DFT results

## ordered Cd$_{0.5}$Hg$_{0.5}$Se$_{0.5}$Te$_{0.5}$ [P3m1, #156]
DFT (PBEsol) results
lattice constant a: 4.467 Å
lattice constant c: 7.305 Å
density: 6.836 g/cm³
mean distance to the nearest neighbour: 2.689 Å

## cubic CsCdCl3 [Pm-3m], +3% biaxial strain in the (001) plane, other dimensions held
SevenNet-l3i5+D3(BJ) (machine-learned potential) results
energy relative to the unstrained cell: 11.24 meV/atom
mean in-plane stress, positive in tension: 1.893 GPa

## Ni2GeSi [Pmc21], +1% biaxial strain in the (010) plane
DFT (PBE) results
longest distance from Si to its first shell of neighbours: 2.806 Å
strain normal to the (010) plane: -0.959 %

## BeHg$_3$Zn$_2$Se$_6$ [Cm, #8]
PET-MAD-S 1.6+D3(BJ) (machine-learned potential) results
lowest optical phonon at the zone centre (negative if imaginary): 10.90 cm⁻¹

## BiAs$_3$Se$_2$Te$_4$ [Cm, #8], constrained to the BiSb$_3$Se$_2$Te$_4$ lattice
PBE+D3(BJ) results
remark: doubtful: the gap is so narrow that the bands may be crossed or inverted
calculated smallest direct gap: 0.184 eV

## W$_2$MoSnS$_8$ [P$\bar{6}$m2, #187]
DFT-LDA results
density of states within about 0.4 eV of the Fermi level: 0.094 states/eV per atom

## Pb2SSe [P4/mmm], +1% uniaxial strain along [001]
DFT (PBE) results
volume: 28.7 Å³/atom

## sodium lanthanum aluminum germanide (NaLaAl2Ge2) [#25]
PET-MAD-S 1.6 (machine-learned potential) results
volume: 23.7 Å³/atom

## PbHgSe$_2$ [P3m1, #156]
DFT-LDA results
hole mass (harmonic mean over directions): 0.548 m_e

## Ti$_4$VCN$_4$ [Immm, #71], (001)-plane biaxial strain: -0.5%
r2SCAN meta-GGA results
volume: 9.4 Å³/atom

## FeNi$_3$Si$_8$ [Cmmm, #65]
PET-OMat-S (machine-learned potential) results
remark: without LO-TO splitting
highest zone-center phonon frequency: 384 cm-1

## tetragonal SrTiO3 [I4/mcm]
DFT (PBEsol) results
remark: doubtful: it includes the strain energy of another functional's geometry
energy relative to the P63/mmc structure: -47.94 meV/atom

## TlAlPAs [R3m, #160]
PBEsol+D3 results
bulk modulus: 65 GPa

## zinc-blende ScN [F-43m]
PET-MAD-S 1.6+D3(BJ) (machine-learned potential) results
remark: without LO-TO splitting
highest zone-center phonon frequency: 505 cm-1
experiment: ScN (Fm-3m): highest zone-centre phonon 340.7 cm⁻¹ (film, spectroscopic ellipsometry)

## PbZnSeTe [Fmmm, #69]
DFT (PBEsol) results
formation energy: -0.04 eV/atom

## IrRh [P4/mmm]
DFT (PBE) results
lowest optical phonon at the zone centre (negative if imaginary): 163.0 cm⁻¹